Computed values

compound; symmetry; functional; result; measured
tetragonal PbTiO3; P4mm; DFT-PBE; "lattice parameter a 3.840 Å; c-axis lattice parameter 4.778 Å"; a = 3.895, c = 4.146 Å (tetragonal perovskite, 298 K)
LaNiC2; Amm2; DFT-HSE06; "lattice parameter a 3.963 Å; cell length b 4.529 Å; c-axis lattice parameter 6.144 Å"; a = 3.956, b = 4.563, c = 6.204 Å (on the paper's own axes)
YNiSb; F-43m; DFT-PBEsol; lattice parameter a 6.270 Å; a = 6.312 Å (diffraction)
diarsenic pentoxide (As2O5); #19; r2SCAN+rVV10; "lattice parameter a 4.637 Å; cell length b 8.389 Å; c-axis lattice parameter 8.688 Å"; a = 4.626, b = 8.449, c = 8.646 Å (diffraction, on the paper's own axes)
cubanite (CuFe2S3); -; DFT-PBE; "lattice parameter a 6.250 Å; cell length b 10.941 Å; c-axis lattice parameter 6.338 Å"; a = 6.23, b = 11.12, c = 6.46 Å (diffraction, on the paper's own axes)
A15 V3Ir; Pm-3n; PBE+D3; lattice parameter a 4.727 Å; a = 4.79 Å (A15)
B2 HfCo; Pm-3m; vdW-DF3-opt2; lattice parameter a 3.121 Å; a = 3.165 Å (primitive cubic, powder, mechanically alloyed)
KInS2; #15; optB86b-vdW; "lattice parameter a 11.012 Å; cell length b 11.011 Å; c-axis lattice parameter 15.010 Å; ∠(a, c) 100.70 deg"; -
Yb2Ti2O7; Fd-3m; r2SCAN0; lattice parameter a 9.964 Å; a = 10.034 Å (293 K, diffraction)
potassium blue bronze (K3Mo10O30); -; r2SCAN+rVV10; "lattice parameter a 18.109 Å; cell length b 7.521 Å; c-axis lattice parameter 9.824 Å; ∠(a, c) 117.61 deg"; -
aluminum oxide chloride (AlOCl); #59; HSEsol; "lattice parameter a 3.122 Å; cell length b 3.604 Å; c-axis lattice parameter 8.325 Å"; a = 3.61, b = 3.62, c = 7.67 Å (diffraction, on the paper's own axes)
coloradoite (mercuric telluride); -; r2SCAN-L; lattice parameter a 6.624 Å; a = 6.46 Å (coloradoite, cubic)
boron subphosphide (B6P); #166; r2SCAN+D3; "lattice parameter a 5.962 Å; c-axis lattice parameter 11.784 Å"; a = 5.984, c = 11.85 Å (rhombohedral, hexagonal axes)
Ba5In4Te4S7; Imm2; DFT-r2SCAN; "lattice parameter a 4.411 Å; cell length b 39.498 Å; c-axis lattice parameter 7.428 Å"; a = 4.376, b = 39.11, c = 7.345 Å (293 K, diffraction, on the paper's own axes)
cubic boron antimonide; -; rVV10; lattice parameter a 5.302 Å; -
BGO (Bi4Ge3O12); #220; DFT-r2SCAN; lattice parameter a 10.553 Å; a = 10.524 Å (diffraction)